First-principles data

Formula; Space group; System; Functional; Remark; Volume [Å³/atom]; expt.
CuSnO2; P4mm; -; PBE+D3(BJ); -; 15.3; -
Nb6AlSiC4; P-6m2; -; PET-MAD-S 1.6 (machine-learned potential); -; 13.3; -
rhombohedral ordered Sn0.1Ge0.1Si0.8; R3m; -; GFN1-xTB (tight binding); -; 23.0; -
Au3In3N2Sb2; P4mm; -; RPBE; -; 22.4; -
monoclinic ordered Sn0.5Ge0.5Si2N4; Pm; +1.6% biaxial strain in the (001) plane; PET-OMAD-S (machine-learned potential); -; 11.9; -
WMo3N2; C2/m; -; PBE; -; 12.3; -
orthorhombic La2NiO4; Fmmm; -; PBE; -; 13.6; La2NiO4 (Cmce): volume = 13.47 Å³/atom (diffraction)
orthorhombic TiMnGa2; Cmmm; +1.5% biaxial strain in the (001) plane; PBEsol; -; 14.3; -
frankdicksonite (barium difluoride); -; -; SevenNet-0 (machine-learned potential); -; 20.6; volume = 19.86 Å³/atom (diffraction)
NdFeO3; Pnma; -; PBE+U; -; 12.2; volume = 11.82 Å³/atom (293 K, diffraction)
monoclinic Ga2TiO5; C2/c; +0.8% uniaxial strain along [010]; optB88-vdW; -; 10.6; -
tetragonal ordered HgSe0.2Te0.8; I4/mmm; -; rev-vdW-DF2; -; 28.3; -
Mo2SiGe3; Pm; at 10 GPa; PBEsol; -; 14.4; -
TiMoSi2; Pmc21; +2.25% biaxial strain in the (100) plane; PET-MAD-S 1.6 (machine-learned potential); -; 14.4; -
cubic Cs2AuGaCl6; Fm-3m; -; PET-MAD-S 1.6 (machine-learned potential); -; 27.2; -
monoclinic Tl3AlGa2S3Se3; Cm; -; r2SCAN+D3(BJ); -; 25.7; -
tetragonal ZrLi; P4/nmm; -; r2SCAN; -; 21.8; -
orthorhombic AlB7P8; Imm2; -; PBE+D3(BJ); -; 16.2; -
cubic In2Cu; Fm-3m; +1.6% uniaxial strain along [001]; PET-OMat-S (machine-learned potential); -; 21.7; -
InGaSb2; P3m1; -; rSCAN; doubtful: the cell isn't fully relaxed; 32.1; -
trigonal In5GaN6; P3m1; -2% uniaxial strain along [11-20]; PET-OMat-S (machine-learned potential); -; 15.2; -
hexagonal cesium manganese triiodide (CsMnI3); P63/mmc; -; PET-OMat-S (machine-learned potential); -; 42.8; volume = 40.42 Å³/atom (diffraction)
trigonal Hf4ZrNbN6; P3m1; +1.5% biaxial strain in the (0001) plane; PBE; -; 11.8; -
tetragonal ZrMnAuIn; P4mm; -; PET-OMat-S (machine-learned potential); -; 19.3; -
θ-Al2O3; C2/m; at 2.5 GPa; rigid-ion Morse (force field); -; 8.8; Al2O3 (C2/m) at ambient pressure: volume = 9.37 Å³/atom (diffraction)
tetragonal ordered Hf0.2Zr0.8O2; I4/mmm; -0.75% biaxial strain in the (001) plane; PBEsol; -; 10.7; -
rhombohedral cadmium zirconate (CdZrO3); R3c; +1.5% uniaxial strain along [1-100]; MACE-MPA-0 (machine-learned potential); -; 13.6; -
LiGaSe2; Ama2; -; PET-OMat-S+D3(BJ) (machine-learned potential); -; 22.7; LiGaSe2 (Pna21): volume = 22.98 Å³/atom (diffraction)
K2TaNbO6; Fm-3m; -; WC; -; 12.7; -
rhombohedral Tl6TeO6; R-3; +1.5% uniaxial strain along [1-100]; PBE; -; 23.6; -
cubic CoFe; Pm-3m; -; EAM (force field); -; 11.4; volume = 11.66 Å³/atom (diffraction)
HfZrO4; Pc; -; PBEsol; -; 11.5; -